1. WNbSe₄ (#187): optB88-vdW mean density of states in a window of roughly ±0.4 eV centred on EF 0.411 states/eV per atom
2. Sb₂S₃ (#12), substitutional phosphorus on the sulfur site (3-fold site), 1 out of 18: PBE+D3(BJ) substitutional energy 1.43 eV
3. (101)-oriented rutile GeO₂ surface, 7.2 Å thick film: rigid-ion Morse (force field) surface energy 2.14 J m-2
4. (0001)-oriented beta-Si₃N₄ surface, 7.3 Å thick film: PBE ionisation energy 5.76 eV
5. zinc-blende AlP (F-43m): LDA calculated band gap 1.47 eV [lab value: band gap 2.45 eV (300 K, indirect)]
6. MoCrS4 (P-6m2), neutral Cr-on-S antisite (next to 3 Cr), 24-atom cell: rVV10 (remark: doubtful) average outward breathing displacement of the defect's nearest neighbours 0.016 Å, largest displacement of a host atom 0.143 Å
7. Nb₂PdS₆, free-standing 2D crystal: r²SCAN mean density of states in a window of roughly ±0.4 eV centred on EF 0.133 states/eV per atom
8. (001)-oriented S-Al₂CuMg surface, 3.5 Å thick film: PBEsol mean density of states in a window of roughly ±0.2 eV centred on EF 0.769 states/eV per atom
9. WMo3S6Se2 (Pmm2), Br substituting for Se, 1 in 4: LDA (remark: doubtful) net spin magnetisation per cell 0.001 Bohr magnetons, maximum local spin moment 0.000 Bohr magnetons
10. C40 NbSi₂ (#180): PBEsol formation energy -0.66 eV atom⁻¹ [lab value: formation enthalpy -138 kJ/mol (298 K)]
11. (112̄0)-oriented Ni₂LaSi surface (#166), 6.0 Å thick film: r²SCAN average nearest-neighbour interatomic distance 2.432 Å, film thickness t from the outermost nuclear positions 4.261 Å, shortest interatomic distance 2.269 Å
12. AlInSb₂ (#160): PBEsol formation energy -0.09 eV atom⁻¹
13. MoWSSe₃ (#156), with -2% equibiaxial strain applied parallel to (0001): PBEsol0 calculated maximum gap around the Fermi energy 2.046 eV, calculated HOMO-LUMO energy gap ΔEHL 2.046 eV
14. TaNb2CN2 (Immm): LDA mean density of states in a window of roughly ±0.2 eV centred on EF 0.419 states/eV per atom
15. baddeleyite (ZrO₂), (010) slab, 5.2 Å thick film: PBE0@PBE calculated band gap 4.42 eV [lab value: bulk ZrO2 (P21/c): band gap 5.5 eV]
16. (112̄0)-oriented TaN surface (#187), 7.3 Å thick film: LDA mean density of states in a window of roughly ±0.2 eV centred on EF 0.534 states/eV per atom
17. 2H-WS₂ (#194), neutral interstitial oxygen, calculated in a cell of 24 atoms: r2SCAN+rVV10 calculated maximum gap around the Fermi energy 0.910 eV, calculated HOMO-LUMO energy gap ΔEHL 0.910 eV [lab value: undoped WS2 (2H, P63/mmc): band gap 1.35 eV]
18. (100)-oriented ZnHg₄Te₅ surface (#44), 9.0 Å thick film: LDA surface energy 0.28 J m-2
19. IrCoSi2 (P21): PET-OMat-S (machine-learned potential) (remark: without LO-TO splitting) highest phonon wavenumber at q = 0 (without LO–TO splitting) 412 cm⁻¹
20. β-AlGaO₃ (#12): PBE+D4 calculated band gap 2.91 eV [lab value: AlGaO3 (alloy, R-3c): band gap 6.45 eV (film, XPS energy-loss onset)]
21. WSeS (C2/m), sheet, 4 layers: LDA ionisation energy 5.20 eV
22. GaSc₄YN₆ (#10), substitutional silicon on the nitrogen site (site 2 of 4), 1 out of 12: PBEsol unit cell dimension a 5.446 Å, cell length b 3.275 Å, c-axis lattice parameter 8.385 Å, avg. dopant–NN distance (6 neighbors) 2.623 Å, lattice volume change on a per-atom basis 8.495 %
23. costibite (CoSbS), substitutional bismuth on the antimony site, 1 out of 8: PBEsol mean density of states in a window of roughly ±0.4 eV centred on EF 0.294 states/eV per atom
24. Nb₂S₅ (#5): PBE shortest interatomic distance 2.254 Å